Simulation summary

compound	space group	case	method	remark	result	observed
NaPF6	Fm-3m	-	r2SCAN	-	bulk modulus 27 GPa	-
antiperovskite Fe3PtN	-	-	r2SCAN	-	net magnetic moment 1.75 μB per atom	saturation moment per atom = 1.58 μB (fcc)
PtVO4	I41md	-	r²SCAN+U+rVV10	-	net magnetic moment 0.00 μB per atom	-
Y2O2(O2)	C2/m	-	PBEsol	-	net magnetic moment 0.00 μB per atom	-
RbCuZrS3	Cmcm	-	r²SCANh	-	volume 22.7 Å³ per atom	-
ZrSiO4	I41/amd	-	r2SCAN	-	bulk modulus 226 GPa	bulk modulus = 224.9 GPa (zircon, single crystal, 300 K, single-crystal X-ray diffraction in diamond-anvil cell)
ordered Zr1.5Ti0.5Cu	P4mm	-	r2SCAN	-	density 6.80 g/cm³; energy above competing phases 15 meV/atom; cohesive energy 5.03 eV/atom; states at Fermi level 0.54 per eV per atom	-
ZrIrSi	Pnma	-	anisotropic Eliashberg theory in r²SCAN	-	superconducting temperature by anisotropic Eliashberg theory in r2SCAN 4.8 K	superconducting temperature = 2.04 K (C37 (Co2Si type))
La3Ge2Si2	C2/m	compare: mixture	PBEsol	-	volume in PBEsol 24.01 Å³ per atom; formation energy in PBEsol -0.816 eV per atom	-
BaCd2P2	P-3m1	-	AFQMC on cohesion (against r²SCAN+rVV10)	-	correction by AFQMC to the cohesive energy -0.20 eV per atom	-
K2NHS2O6	C2/c	-	r2SCAN	-	density 2.52 g/cm³; energy above competing phases 55 meV/atom; cohesive energy 4.16 eV/atom	density = 2.515 g/cm³
CaMnSe2	R-3m	-	derived from the RPA on the spins' coupling (on r²SCAN+U's orbitals)	too small to rank the orders	lead of the best antiparallel order over parallel spins by the RPA 1 meV per magnetic atom	-
YGa2	P6/mmm	-	r2SCAN	-	volume 20.8 Å³ per atom	volume = 21.10 Å³/atom (diffraction)
Fe2Co2Al7	C2/m	-	r2SCAN	-	density 4.77 g/cm³; energy above competing phases 53 meV/atom; cohesive energy 4.29 eV/atom; states at Fermi level 0.20 per eV per atom	-
Tl2LaBr5	Pnma	-	DD-r²SCANH with spin-orbit coupling	-	calculated band gap 4.53 eV	-
CaAuSb	P63mc	(11-24) facet	r2SCAN	-	surface energy 0.63 J/m²	-